Calculated properties

r²SCAN gives Cu5Ge [R32] (-0.75% uniaxial strain along [11-20]) a unit-cell parameter a of 4.463 Å, a c lattice constant of 12.59 Å, a volumetric mass density of 9.015 g cm⁻³, a mean nearest-neighbour (NN) spacing of 2.556 Å, a shortest Cu nearest-neighbour distance of 2.552 Å and a d_max from Cu to its first coordination shell of 2.589 Å. r2SCAN+D3(BJ) gives S [No. 2] (at 1 GPa) a mean atomic volume of 24.3 Å³ per atom. Experiment gives S (Fddd) at ambient pressure a volume of 25.52 Å³/atom (diffraction). rev-vdW-DF2 predicts that the tantalum platinum telluride TaPtTe4 [No. 10] has a mean atomic volume of 27.2 Å³ per atom. GGA-PBEsol gives Ba2GaAgO4 [P4/mmm] (on the lattice of Ba2ScAgO4) a VRH shear modulus G of 30.50 GPa, a Hill Young's modulus EH of 79.00 GPa, a stiffness matrix element C11 of 98.65 GPa, a stiffness matrix element C12 of 37.80 GPa and a stiffness matrix element C13 of 44.53 GPa.